compound  space group  case  functional  remark  result  measured
hexagonal SbNbC2  P63mc  -  vdW-DF2  -  calculated bandgap energy 0.00 eV  -
NiBr2  -  sheet  PBE+D3(BJ)  -  VBM depth below vacuum 5.92 eV  -
trigonal In2Ga2SSe3  P3m1  -  PBE+D3(BJ)  -  formation energy -0.53 eV/atom  -
orthorhombic CaMgAsBr  Pmm2  -  PET-OMat-S (machine-learned potential)  -  atomic volume 33.4 A^3/atom  -
CsCl-type RbCl  -  -  RPBE  -  atomic volume 35.0 A^3/atom  RbCl (Fm-3m): volume 35.63 Å³/atom (diffraction)
MoTe2  -  2D sheet  DFT-LDA  -  VBM depth below vacuum 5.09 eV  -
WSTe  -  2D sheet, parallel bilayer, S-on-Te stacking  HSE06 hybrid DFT  -  calculated bandgap energy 0.47 eV  -
PbBr2  -  2D sheet, bilayer, one layer rotated by 180°, Br directly above Pb  HSE06@PBE  -  calculated direct band gap 3.591 eV  -
tetragonal TiVCo4Sn2  P4/nmm  superlattice with 2/2 periodicity  DFT (PBEsol)  -  density 8.930 g/cm3; average distance from each atom to its closest neighbor 2.580 Å; lattice parameter a 4.222 Å; lattice parameter c 11.94 Å; mean interatomic distance between titanium and its 8 nearest neighbouring atoms 2.595 Å; mean interatomic distance between vanadium and its 8 nearest neighbouring atoms 2.575 Å  -
orthorhombic TiCoPtCu  Pmmm  -  DFT (PBE)  doubtful: it includes the strain energy of another functional's geometry  formation energy -0.44 eV/atom  -
trigonal In2AlGaSSe3  P3m1  superlattice with 2/2 periodicity  PET-OMat-S+D3(BJ) (machine-learned potential)  -  formation energy -0.55 eV/atom  -
hexagonal LaAg2  P6/mmm  -  PET-OMat-S (machine-learned potential)  -  arithmetic mean of the Voigt and Reuss shear moduli 13.76 GPa; isotropic Young's modulus in the Voigt–Reuss–Hill (VRH) scheme 37.80 GPa; stiffness matrix element C11 91.86 GPa; stiffness matrix element C12 62.25 GPa; stiffness matrix element C13 43.17 GPa; stiffness matrix element C33 41.56 GPa  -
orthorhombic CsSnIClBr  Pmmm  superlattice with 1/1 periodicity  DFT (PBEsol)  doubtful: the gap is so narrow that the bands may be inverted  conduction-band effective mass 0.06 m₀  -
TiVCrN3  P-3m1  -  r2SCAN meta-GGA  -  magnetic moment 0.59 μB per atom  -
orthorhombic ZrSnHf2O8  Cmmm  superlattice with 2/2 periodicity  DFT (PBE)  -  mean interatomic distance between zirconium and its 6 nearest neighbouring atoms 2.116 Å  -
PtSe2  -  sheet, two layers, parallel, Se over a deeper Se  PBE+D3(BJ)  -  lattice parameter a 3.731 Å; average distance from each atom to its closest neighbor 2.518 Å; height difference Δz between the highest and lowest atoms 7.614 Å; centre-to-centre interlayer spacing 4.985 Å  -
hexagonal MgVP2  P63/mmc  -  DFT (PBE)  -  magnetic moment 0.18 μB per atom  -
monoclinic Ni2Pd2SiGe3  Pm  superlattice with 1/1 periodicity  PET-OMat-S (machine-learned potential)  -  Debye temperature derived from elastic moduli 322.9 K  -
Ni2MnFe  P-6m2  1 + 1 superlattice  DFT (PBEsol)  doubtful: a reported test of magnetic order or of stability may not show what is said of it  magnetic moment 0.68 μB per atom  -
tetragonal Mg2Zn2SSeTe2  P4mm  superlattice with 1/1 periodicity  MACE-MPA-0 (machine-learned potential)  -  largest normal-mode wavenumber at the simulation cell's Brillouin-zone center 282.3 cm^-1  -
MoS2  -  2D sheet, 2L, θ = 0°, S-over-hollow registry  r2SCAN+rVV10  doubtful  conduction band minimum below the vacuum level 4.24 eV  -
tetragonal Al2AsBi  P-4m2  -  MACE-MPA-0 (machine-learned potential)  -  formation energy -0.13 eV/atom  -
WSeTe  -  2D sheet, double layer, 180° relative rotation, Se facing a hollow of the other layer  HSE06 hybrid DFT  -  calculated direct band gap 1.405 eV  -
hexagonal TaSnS2  P63/mmc  -  DFT (PBE)  -  density of electronic states g(E) within roughly 0.4 eV on either side of the Fermi level 0.287 states/eV per atom  -
tetragonal Al2SbAs  P-4m2  superlattice with 1/1 periodicity  DFT (PBEsol)  -  bulk modulus K 58 GPa  -
monoclinic NbPbSi2C2Sn2  Pm  superlattice with 1/1 periodicity  SCAN  -  atomic volume 18.5 A^3/atom  -
In2SeS  -  2D sheet, 2L, θ = 0°, Se-over-hollow registry  r2SCAN+D4  -  calculated direct band gap 1.658 eV  -
tetragonal SrPd2Ge2  I4/mmm  -  PET-OMat-S (machine-learned potential)  -  atomic volume 20.5 A^3/atom  -
orthorhombic WMo2  Fmmm  -  PET-MAD-S 1.6 (machine-learned potential)  -  atomic volume 15.9 A^3/atom  -
HfSe2  -  2D sheet, bilayer, one layer rotated by 180°, Se over deeper-lying Se  DFT-LDA  doubtful  conduction band minimum below the vacuum level 5.26 eV  -
orthorhombic In3PAs2  Imm2  -  DFT (PBEsol)  -  atomic volume 27.3 A^3/atom  -
ZrTe2  -  sheet, two layers, parallel, Te over a deeper Te  rev-vdW-DF2  -  calculated bandgap energy 0.00 eV  -